Simulation summary

We ran PBEsol on rutile MgF₂ ([001] axis strained uniaxially by -2%) and found that its mean electron mass is 0.52 electron masses.
We ran r2SCAN on wurtzite ZnS (P63mc) (-1% biaxial strain in the (0001) plane) and found that its mean electron mass is 0.20 electron masses. Measurements on unstrained ZnS (P63mc) find an electron mass of 0.28 m_e (experimental value quoted from Madelung's 1992 compilation).
We ran PBEsol on B₂PSb (R3m, rhombohedral) ([0001] axis strained uniaxially by -3%) and found that its mean electron mass is 0.34 electron masses.
We ran PBE on Mg₃ZnO₄ (Pm3̄m, cubic) (-3% biaxial strain parallel to (001), zero out-of-plane strain) and found that its mean electron mass is 0.29 electron masses.
We ran PBEsol on GeSiO₄ (I4̄, tetragonal) and found that its mean electron mass is 0.55 electron masses.
We ran r2SCAN on rock-salt BaTe (Fm3̄m, cubic) and found that its mean electron mass is 0.38 electron masses.
We ran PBEsol on GaScN₂ (R3m, rhombohedral) (at the lattice parameters of GaAlN₂) and found that its mean electron mass is 0.27 electron masses.
We ran PBEsol on TiSiO₄ (Cmmm, orthorhombic) and found that its mean electron mass is 0.83 electron masses.
We ran r2SCAN on AlB₂N₂P (I4̄m2, tetragonal) (under biaxial strain of -1.2% in the (001) plane) and found that its mean electron mass is 0.34 electron masses.
When antifluorite Na2Se (Fm-3m) is calculated with LDA, the mean electron mass is 0.22 electron masses.
When diamond (C) (under biaxial strain of +2% in the (001) plane) is calculated with GFN1-xTB (tight binding), the mean electron mass is 0.39 electron masses. In experiments on unstrained C (diamond, Fd-3m), the electron mass is 0.386 m_e (single crystal, conductivity, time-resolved cyclotron resonance).
When rock-salt CaSe (Fm3̄m, cubic) (at p = 1.5 GPa) is calculated with revPBE+D3(BJ), the mean electron mass is 0.35 electron masses.
When GeC (R-3m) is calculated with RPBE, the mean electron mass is 0.32 electron masses.
When 2H-AlN (under biaxial strain of -1% in the (0001) plane) is calculated with PBEsol+D3, the mean electron mass is 0.31 electron masses.
We ran PBE+D3(BJ) on zinc-blende GaP (F4̄3m, cubic) (remark: doubtful) and found that its mean electron mass is 0.31 electron masses. In the lab, GaP (F-43m) shows an electron mass of 0.35 m_e (zincblende, X minimum).
When K2PtBr4 (P4/mmm) is calculated with PBEsol, the mean electron mass is 0.67 electron masses.